{"formula": "orthorhombic AlSbTeZn", "sg": "#25", "xc": "r2SCAN+rVV10", "volume [Å³/atom]": 28.7}
{"formula": "orthorhombic AlBaLaO4", "sg": "#19", "xc": "r2SCAN+rVV10", "volume [Å³/atom]": 14.8}
{"formula": "sillimanite (Al2SiO5)", "sg": "Pnma", "xc": "r2SCAN+rVV10", "volume [Å³/atom]": 10.3, "expt.": "volume 10.38 Å³/atom (298 K, diffraction)"}
{"formula": "Cs2ZrO3", "sg": "Cmcm", "xc": "DFT-r2SCAN", "volume [Å³/atom]": 21.8}